Computed values

Q: What does mBEEF give for Nb4Ir4Ga2BiSb (space group I-4)?
A: The mean atomic volume is 18.7 Å3/atom.

Task: estimate the HSEsol result for MnNi<sub>3</sub>Ga<sub>2</sub> intermetallic (space group P-3m1).
Answer: mean atomic volume 11.9 Å3/atom

Experimentally, CuAu (P4/mmm) has a volume of 14.39 Å³/atom (diffraction).
Task: estimate the r2SCAN+SOC result for CuAu (space group P-3m1).
Answer: mean atomic volume 14.8 Å3/atom

Q: What does MACE-MPA-0 (machine-learned potential) give for Fe<sub>7</sub>Al<sub>2</sub> intermetallic (space group P-3m1) (biaxially strained by +2.4% in the (0001) plane)?
A: The mean atomic volume is 12.5 Å3/atom.

Task: estimate the PET-OMat-S (machine-learned potential) result for TlAgNa2Cl6 (space group R3, rhombohedral).
Answer: mean atomic volume 26.3 Å3/atom

Task: estimate the DFT-LDA result for ordered HgSn<sub>0.5</sub>Si<sub>0.5</sub>As<sub>2</sub> (space group I-4).
Answer: mean atomic volume 25.3 Å3/atom

Q: What does DFT (PBEsol) give for CsSrBiBr<sub>6</sub> (cesium strontium bismuth bromide) (space group P312) (biaxially strained by +1.6% in the (11-20) plane)?
A: The mean atomic volume is 44.3 Å3/atom.

Q: What does AM05 give for ordered ZnS<sub>0.5</sub>Se<sub>0.5</sub> (space group P3m1)?
A: The mean atomic volume is 21.4 Å3/atom.

Task: estimate the r2SCAN meta-GGA result for Au<sub>2</sub>HgSiS<sub>3</sub>Te (space group Cm) (biaxially strained by +1.5% in the (001) plane).
Answer: mean atomic volume 25.6 Å3/atom

Task: estimate the HSE06 hybrid DFT result for NiRhF<sub>6</sub> (nickel rhodium fluoride) (space group R-3).
Answer: mean atomic volume 12.5 Å3/atom

Task: estimate the DFT (PBEsol) result for BaMgF<sub>2</sub> (barium magnesium fluoride) (space group R-3m).
Answer: mean atomic volume 23.3 Å3/atom

Task: estimate the PET-OMAD-S (machine-learned potential) result for Ca<sub>2</sub>AgSi (calcium silver silicide) (space group Fm-3m).
Answer: mean atomic volume 22.8 Å3/atom

Task: estimate the LAK result for La<sub>3</sub>TlC (lanthanum thallium carbide) (space group Pm-3m).
Answer: mean atomic volume 30.3 Å3/atom

Task: estimate the DFT (PBEsol) result for Au<sub>5</sub>InF<sub>8</sub> (gold indium fluoride) (space group I-4m2).
Answer: mean atomic volume 14.6 Å3/atom

Q: What does DFT (PBEsol) give for SrScAg<sub>5</sub> intermetallic (space group I-4m2)?
A: The mean atomic volume is 20.4 Å3/atom.

Task: estimate the r2SCAN meta-GGA result for La<sub>2</sub>GeCN<sub>4</sub>F<sub>2</sub> (space group C2/m).
Answer: mean atomic volume 14.8 Å3/atom

Task: estimate the DFT (PBEsol) result for B<sub>4</sub>NAs<sub>3</sub> (space group Pmm2).
Answer: mean atomic volume 11.4 Å3/atom

Q: What does DFT (PBEsol) give for wurtzite AlP (space group P63mc) (+2% biaxial strain in the (0001) plane)?
A: The mean atomic volume is 21.1 Å3/atom.

Task: estimate the BLYP result for BaFe2C2 (space group I4/mmm).
Answer: mean atomic volume 14.7 Å3/atom

In experiments on unstrained PdO (P42/mmc), the volume is 12.23 Å³/atom (diffraction).
Q: What does r2SCAN0 give for palladinite (PdO) (+2% axial strain in the [001] direction)?
A: The mean atomic volume is 12.3 Å3/atom.

Task: estimate the r2SCAN meta-GGA result for AuCd<sub>5</sub> intermetallic (space group P-62m).
Answer: mean atomic volume 20.1 Å3/atom

Q: What does PET-OMAD-S (machine-learned potential) give for IrZnCuGa intermetallic (space group F-43m)?
A: The mean atomic volume is 13.2 Å3/atom.

Task: estimate the HSE06 hybrid DFT result for ordered In<sub>0.5</sub>Ga<sub>0.5</sub>N (space group R3m).
Answer: mean atomic volume 13.4 Å3/atom

Q: What does HSE06 hybrid DFT give for ordered Hg<sub>0.25</sub>Mg<sub>0.75</sub>S<sub>0.5</sub>Te<sub>0.5</sub> (space group P3m1)?
A: The mean atomic volume is 28.4 Å3/atom.